First-principles data

Formula  Symmetry  System  Method  Remark  Result  lab value
AsGa$_{6}$P$_{5}$  #5  (100)-oriented surface, slab thickness = 17.6 Å  GGA-PBE  -  mean distance to the closest neighbouring atom 2.379 Å; film thickness t from the outermost nuclear positions 16.12 Å; smallest interatomic separation 2.349 Å  -
AgNaO  #216  (110)-oriented surface, slab thickness = 6.0 Å  GGA-PBE  -  calculated band gap 0.46 eV  -
ordered In$_{0.5}$Ga$_{0.5}$Te  -  ultrathin sheet  GGA-PBEsol  -  a 4.166 Å; thickness between the outermost atoms 5.276 Å  -
B1 thallium(I) chloride  -  -  GGA-PBEsol  -  a 6.319 Å; crystal density 6.315 g/cm^3; mean distance to the closest neighbouring atom 3.159 Å; average distance d$_{avg}$ from Cl to the 6 nearest atoms 3.159 Å  density 6.37 g/cm³ (NaCl structure); TlCl (Fm-3m): a = 6.3 Å (film)
C$_{2}$CoNiO$_{6}$  #148  substitutional aluminum on the nickel site, 1 out of 4  GGA-PBE  doubtful  total spin moment m$_{s}$ of the cell 5 μB  -
magnesium germanium arsenide  #122  (110)-oriented surface, slab thickness = 6.3 Å  GGA-PBEsol  -  mean distance to the closest neighbouring atom 2.448 Å; film thickness t from the outermost nuclear positions 4.972 Å; smallest interatomic separation 2.319 Å  -
HfS$_{2}$Te$_{2}$Zr  #156  -  r2SCAN+D3(BJ)-ATM  -  DOS within ~0.4 eV of E$_{F}$ 0.124 states/eV per atom  -
lead oxalate  #2  ultrathin sheet, thickness 1 layer  LDA  -  ionisation energy 6.03 eV  -
HfSSe  #8  -  r²SCAN  -  calculated minimum direct energy gap 1.127 eV  -
ordered Si$_{0.5}$Ge$_{0.5}$  #45  substitutional arsenic on the silicon site, 6.25% As-doped  GGA-PBEsol  -  a 6.783 Å; b-axis lattice constant 6.786 Å; c lattice constant 6.789 Å; mean dopant–neighbour distance over the 4 closest atoms 2.496 Å; ΔV/V (per-atom volumes) 0.706 %  -
ordered Ta$_{0.5}$Nb$_{0.5}$Se$_{4}$  #89  (100)-oriented surface, slab thickness = 12.0 Å  GGA-PBE  -  work function φ 5.21 eV  -
AlAs$_{3}$GaIn  #156  (11$\bar{2}$0)-oriented surface, slab thickness = 6.3 Å  HSE  -  calculated band gap 1.03 eV  -
Hf$_{2}$S$_{5}$Se$_{3}$Sn$_{2}$  #8  ultrathin sheet, thickness 1 layer  HSE03  -  calculated minimum direct energy gap 0.650 eV  -
AuCu3-type Bi$_{3}$La  -  -  r²SCAN  -  crystal density 10.12 g/cm^3; mean distance to the closest neighbouring atom 3.541 Å; a 5.008 Å; average distance d$_{avg}$ from Bi to the 12 nearest atoms 3.541 Å  a = 4.99 Å
GeSb$_{2}$Se$_{2}$Te$_{2}$  #160  -  r2SCAN+rVV10  -  directionally averaged hole effective mass (harmonic mean) 0.378 m_e  -
SrSnS3  Pnma  (010) surface, 3.9 Å film  MACE-MPA-0 (machine-learned potential)  -  γ$_{surf}$ 0.16 J/m^2  -
AlN$_{6}$Sc$_{4}$Y  #8  -  GGA-PBE  doubtful  static dielectric constant κ 60.7  -
Au2In3Sn  R3m  neutral Au-on-Sn antisite, 24-atom cell, from the pure elements  RPBE  doubtful: it includes the strain energy of another functional's geometry  energy of formation -0.14 eV  -
SiPb  P63mc  (11-20) surface, 4.4 Å film  GGA-PBE  -  ionisation energy 4.75 eV  -
ordered Hf$_{0.5}$Ti$_{0.5}$Si  #11  (010)-oriented surface, slab thickness = 7.4 Å  revPBE  -  work function φ 3.62 eV  -
HgSSeZn  #156  (11$\bar{2}$0)-oriented surface, slab thickness = 8.0 Å  PET-MAD-S 1.6 (machine-learned potential)  -  γ$_{surf}$ 0.17 J/m^2  -
CaCN2  R-3m  -  MACE-MPA-0 (machine-learned potential)  -  ΔE$_{f}$ -0.99 eV per atom  formation enthalpy -351 kJ/mol, or -0.909 eV per atom (at 298 K)
MgO  Fm-3m  (001) surface, 6.3 Å film  PBE+D2  doubtful: it includes the strain energy of another functional's geometry  γ$_{surf}$ 1.29 J/m^2  surface energy 1.2 J/m² (rock-salt, (001) face)
CdH$_{2}$O$_{2}$  -  ultrathin sheet  r²SCAN  -  ionisation energy 4.45 eV  -
wurtzite GaN  P63mc  (10-10) surface, 5.6 Å film  PBE0@PBE  -  ionisation energy 6.94 eV  GaN (P63mc): ionisation energy 7.5 eV (p-type; sum of electron affinity and band gap)
InSbSe$_{3}$  #160  ultrathin sheet, 2 layers thick  LDA  -  average electron effective mass 0.16 m_e  -
CdCl$_{8}$Li$_{4}$Na$_{2}$  #139  neutral cadmium-on-sodium antisite defect, 30-atom supercell, elemental reference states  GGA-PBE  -  energy of formation 3.58 eV  -
germania  #96  -  vdW-DF-cx  -  calculated minimum direct energy gap 2.902 eV  GeO2 (rutile, P42/mnm): band gap 4.68 eV (10 K, optical absorption)
W2MoSi6  C2/m  (100) surface, 11.8 Å film  GGA-PBEsol  -  work function φ 4.82 eV  -
AlO$_{8}$ScTa$_{2}$  #44  substitutional nitrogen on the oxygen site (site 1 of 4), 1 out of 24  RPBE  doubtful: it includes the strain energy of another functional's geometry  energy of substitution 4.88 eV  -
Se$_{2}$Te$_{2}$TiZr  #6  -  r²SCAN  -  DOS within ~0.2 eV of E$_{F}$ 0.255 states/eV per atom  -
CdZnSSe  P3m1  Br substituting for S (next to 4 Zn), 12.5% Br  GGA-PBE  -  a 4.159 Å; c lattice constant 13.69 Å; mean dopant–neighbour distance over the 4 closest atoms 2.788 Å; ΔV/V (per-atom volumes) 3.363 %  -